orthorhombic Ti₂AgAl₃ (space group Cmmm) was studied in r2SCAN, where its minimum optical phonon frequency ω_min at the Γ point (imaginary modes negative) equals 116.4 cm⁻¹.
Within HSE06, tetragonal KNi₂Se₂ (space group I4/mmm) (at p = 4 GPa) (remark: doubtful: it relaxed to a cell whose proportions differ from the given one's by over 8%) is found to have a volume per atom of 18.6 Å3/atom. Experimentally, KNi2Se2 (I4/mmm) at ambient pressure has a volume of 20.49 Å³/atom (diffraction).